Formula & Symmetry & System & Functional & Remark & Volume [A^3/atom] & measured \\
\hline
tetragonal calcium titanate & I4/mcm, no. 140 & - & RPBE & - & 11.8 & volume = 11.76 Å³/atom (298 K, diffraction) \\
ZrW3TiC5 & R3m & - & SevenNet-l3i5 (machine-learned potential) & - & 11.0 & - \\
C3 Si2 Ti1 & P3m1, no. 156 & - & r2SCAN+rVV10 & - & 10.6 & - \\
infinite-layer CaFeO$_{2}$ & P4/mmm, no. 123 & - & PBE & - & 11.9 & volume = 12.69 Å³/atom (diffraction) \\
fcc Fe & Fm-3m & - & PBE & not the ground state & 10.5 & volume = 11.89 Å³/atom (diffraction) \\
HgZn3S4 & P3m1 & +0.75% biaxial strain in the (0001) plane & PBE & - & 22.0 & - \\
Ge1 Sb2 Se2 Te2 & Imm2, no. 44 & - & PBE & - & 31.1 & - \\
Hf1 O8 Si3 & P2, no. 3 & (001) biaxial strain, ε = +0.75% & PBE & - & 9.0 & - \\
InGa3N4 & Amm2 & - & PBE & - & 12.8 & - \\
Ca3P2 & P-3m1 & - & LDA & - & 24.1 & - \\
Hf1 O4 Sn1 & Cmmm, no. 65 & uniaxial [001] strain of -1% & PBE & - & 12.6 & - \\
ordered Sn$_{0.25}$Ge$_{0.5}$Si$_{0.25}$O$_{2}$ & Cmmm, no. 65 & uniaxial [100] strain of -1% & rigid-ion Morse (force field) & - & 9.7 & - \\
Ba$_{2}$Si (dibarium silicide) & Fm$\bar{3}$m, no. 225 & - & BLYP+D3(BJ) & - & 41.8 & - \\
Mo1 S2 Se2 Sn1 & P3m1, no. 156 & (0001) biaxial strain, ε = -0.8% & LDA & - & 20.1 & - \\
W4Mo3 & Fmmm & -0.5% biaxial strain in the (001) plane & PBEsol & - & 15.5 & - \\
wurtzite AlAs & P63mc & -3% biaxial strain in the (0001) plane & LDA & - & 21.5 & unstrained AlAs (F-43m): volume = 22.67 Å³/atom (diffraction) \\